DFT results

CaAuZn2Pb (space group I4mm, tetragonal)
functional: MACE-MPA-0 (machine-learned potential)
shear modulus (Hill average): 10.29 GPa
Young's modulus (Hill average): 28.38 GPa
elastic constant C11: 43.22 GPa
elastic constant C12: 34.72 GPa
elastic constant C13: 35.49 GPa
elastic constant C33: 58.30 GPa

A15 Cr3Si
functional: OFR2
density of states within about 0.2 eV of the Fermi level: 0.675 states/eV per atom

WS3 (space group P4/ncc, tetragonal)
functional: GGA-PBEsol
highest zone-centre vibration of the computed cell: 538.8 cm⁻¹

HfSnS2Te2 (space group P3m1, trigonal), +3% uniaxial strain along [11-20]
functional: rVV10
remark: without LO-TO splitting
highest zone-center phonon: 270 cm⁻¹

SiC (space group P-6m2, hexagonal)
functional: evGW0@r2SCAN
calculated smallest direct gap: 2.856 eV
lab value: SiC (3C, F-43m): smallest direct gap = 6.0 eV (298 K)

AgZnInS3 (space group Cm, monoclinic)
functional: r²SCAN
remark: doubtful
hole mass (harmonic mean over directions): 1.079 m_e

InGaN2 (space group I-42d, tetragonal)
functional: DD-RSH-CAM
calculated band gap: 1.3 eV
lab value: In0.5Ga0.5N (alloy, wurtzite, P63mc): band gap = 1.75 eV (film, 295 K, optical absorption)

CaAg3Ga2 (space group Cmmm, orthorhombic), +2% biaxial strain in the (001) plane, other dimensions held
functional: GGA-PBEsol
remark: doubtful
energy relative to the unstrained cell: 7.717 meV/atom

VWSe2Te2 (space group P3m1, trigonal)
functional: HSE
calculated band gap: 0.0 eV

RbTlCuAuI4 (space group C2), +1% uniaxial strain along [100], other dimensions held
functional: TASK
calculated smallest direct gap: 3.258 eV

CuZn2BS4 (space group I-4)
functional: GGA-PBEsol
volume: 16 Å³ per atom

SnSi3 (space group Imm2), +1.6% uniaxial strain along [001]
functional: mBEEF
energy relative to the unstrained cell: 2.381 meV/atom
uniaxial stress, positive in tension: 2.146 GPa

TlNbO3 (space group R3m, rhombohedral)
functional: MACE-MPA-0 (machine-learned potential)
remark: without LO-TO splitting
highest zone-center phonon: 572 cm⁻¹

SrZnCdF6 (space group P312, trigonal)
functional: GGA-PBEsol
electron effective mass: 0.55 electron masses

CaCdCu4O6 (space group Pmm2, orthorhombic)
functional: WC
remark: doubtful: it includes the strain energy of another functional's geometry
energy of mixing from CaCu2O3 and CdCu2O3 in the Pmmn structure: 1.501 meV/atom

Ca3GaN (space group Pm-3m, cubic)
functional: GGA-PBEsol
density of states within about 0.2 eV of the Fermi level: 0.736 states/eV per atom
shear modulus (Hill average): 38.69 GPa
Young's modulus (Hill average): 93.84 GPa
elastic constant C11: 103.6 GPa
elastic constant C12: 29.89 GPa
elastic constant C44: 39.96 GPa